Computed values

Within r²SCAN+D3(BJ), monoclinic BiSSbSeTe (No. 8) ((100) biaxial strain, ε∥ = +2%, ε⊥ = 0) (remark: without LO-TO splitting) is found to have an ω_max(Γ) of 224 1/cm. tetragonal intermetallic CoAuSn (No. 139) was studied in DFT-PBEsol (remark: without LO-TO splitting), where its ω_max(Γ) equals 223 1/cm. Within MACE-MPA-0 (machine-learned potential), rhombohedral CGeSi8 (No. 160) (pressurized to 16 GPa) (remark: without LO-TO splitting) is found to have an ω_max(Γ) of 724 1/cm. Within DFT (LDA), tetragonal AgHg2GaS4 (silver mercury gallium sulfide) (No. 121) ((001) biaxial strain, ε∥ = +2%, ε⊥ = 0) (remark: without LO-TO splitting) is found to have an ω_max(Γ) of 320 1/cm. tetragonal magnesium telluride (No. 136) was studied in DFT-PBEsol (remark: without LO-TO splitting), where its ω_max(Γ) equals 274 1/cm. orthorhombic intermetallic TiMo2Co (No. 44) was studied in DFT (r2SCAN) (remark: without LO-TO splitting), where its ω_max(Γ) equals 295 1/cm. tetragonal intermetallic MgAlIn2 (No. 119) ((001) plane strained biaxially by -3%) was studied in DFT (r2SCAN) (remark: without LO-TO splitting), where its ω_max(Γ) equals 217 1/cm. Within PET-MAD-S 1.6 (machine-learned potential), BaCa2PAs (P4mm) (on the lattice of BaCa2PSb) (remark: without LO-TO splitting) is found to have an ω_max(Γ) of 303 1/cm. Within DFT (r2SCAN), alpha-cristobalite germanium dioxide ((100) biaxial strain, ε∥ = -1.5%, ε⊥ = 0) (remark: without LO-TO splitting) is found to have an ω_max(Γ) of 946 1/cm. Measurements on unstrained GeO2 (rutile, P42/mnm) find a highest zone-centre phonon of 870 cm⁻¹ (B2g Raman). trigonal PdNi2InSb (palladium nickel indium antimonide) (No. 156) (pressurized to 7.5 GPa) was studied in DFT (r2SCAN) (remark: without LO-TO splitting), where its ω_max(Γ) equals 294 1/cm. Within DFT (r2SCAN), trigonal sodium hexafluorostannate (No. 162) (remark: without LO-TO splitting) is found to have an ω_max(Γ) of 572 1/cm. Hf2RuN3 (Immm) was studied in HISS (remark: without LO-TO splitting), where its ω_max(Γ) equals 669 1/cm. Within DFT (r2SCAN), magnesiocoulsonite (MgO4V2) ((001) plane strained biaxially by +3%) (remark: not the ground state; doubtful: the result may have an error that comes from the set-up or the analysis; without LO-TO splitting) is found to have an ω_max(Γ) of 677 1/cm. Within DFT-PBEsol, tetragonal intermetallic CaMg2Cd2 (No. 139) (remark: without LO-TO splitting) is found to have an ω_max(Γ) of 250 1/cm. Within DFT (r2SCAN), PtIn2 (Fm-3m) (+2.4% biaxial strain in the (111) plane, other dimensions held) (remark: without LO-TO splitting) is found to have an ω_max(Γ) of 124 1/cm. Within PET-OMat-S (machine-learned potential), Al2AsSb (C222) (remark: without LO-TO splitting) is found to have an ω_max(Γ) of 354 1/cm. Within DFT-PBEsol, cubic Li3TaSe4 (lithium tantalum selenide) (No. 215) (remark: without LO-TO splitting) is found to have an ω_max(Γ) of 404 1/cm. monoclinic Br5ILi2Te (No. 8) (uniaxial strain ∥ [100]: +1%) was studied in HSE06+D3 (remark: without LO-TO splitting), where its ω_max(Γ) equals 262 1/cm. Within DFT-PBEsol, tetragonal copper aluminum ditelluride (No. 122) (remark: without LO-TO splitting) is found to have an ω_max(Γ) of 315 1/cm. Within PET-OMAD-S (machine-learned potential), cubic Sc3InO (scandium indium oxide) (No. 221) (remark: without LO-TO splitting) is found to have an ω_max(Γ) of 495 1/cm. Within DFT (r2SCAN), trigonal Na2ThAs2 (sodium thorium arsenide) (No. 164) ((11-20) biaxial strain, ε∥ = +2.4%, ε⊥ = 0) (remark: without LO-TO splitting) is found to have an ω_max(Γ) of 186 1/cm. Within DFT-PBEsol, monoclinic ordered CdSe0.25Te0.75 (No. 6) ((001) plane strained biaxially by -1.5%) (remark: without LO-TO splitting) is found to have an ω_max(Γ) of 180 1/cm. trigonal strontium metatantalate (No. 162) was studied in DFT-PBEsol (remark: without LO-TO splitting), where its ω_max(Γ) equals 753 1/cm. Within SevenNet-0 (machine-learned potential), trigonal scandium oxysulfide (No. 164) (remark: without LO-TO splitting) is found to have an ω_max(Γ) of 484 1/cm. Within Stillinger-Weber (force field), tetragonal ordered CdS0.6Te0.4 (No. 119) (remark: without LO-TO splitting) is found to have an ω_max(Γ) of 374 1/cm. cubic La3ScO (lanthanum scandium oxide) (No. 221) was studied in PET-OMAD-S (machine-learned potential) (remark: without LO-TO splitting), where its ω_max(Γ) equals 260 1/cm. Within SevenNet-l3i5 (machine-learned potential), monoclinic Al2AsB2P3 (No. 6) (remark: without LO-TO splitting) is found to have an ω_max(Γ) of 678 1/cm. beta-bismuth tetratitanate (uniaxial strain ∥ [010]: +0.5%) was studied in DFT-PBEsol (remark: without LO-TO splitting), where its ω_max(Γ) equals 881 1/cm. trigonal Ge4PbSi (No. 156) was studied in MACE-MPA-0 (machine-learned potential) (remark: without LO-TO splitting), where its ω_max(Γ) equals 327 1/cm. rhombohedral gallium (No. 166) (pressurized to 3 GPa) was studied in hybrid DFT (HSE06) (remark: without LO-TO splitting), where its ω_max(Γ) equals 305 1/cm. Experimentally, Ga (Cmce) at ambient pressure has a highest zone-centre phonon of 246 cm⁻¹ (Raman scattering). Within MACE-MPA-0 (machine-learned potential), tetragonal ScRh2NiB (scandium rhodium nickel boride) (No. 123) ((110) plane strained biaxially by +3%) (remark: without LO-TO splitting) is found to have an ω_max(Γ) of 526 1/cm. Within DFT (r2SCAN), RbK2TlBr4 (P2/m) (+1.2% biaxial strain in the (001) plane) (remark: without LO-TO splitting) is found to have an ω_max(Γ) of 127 1/cm.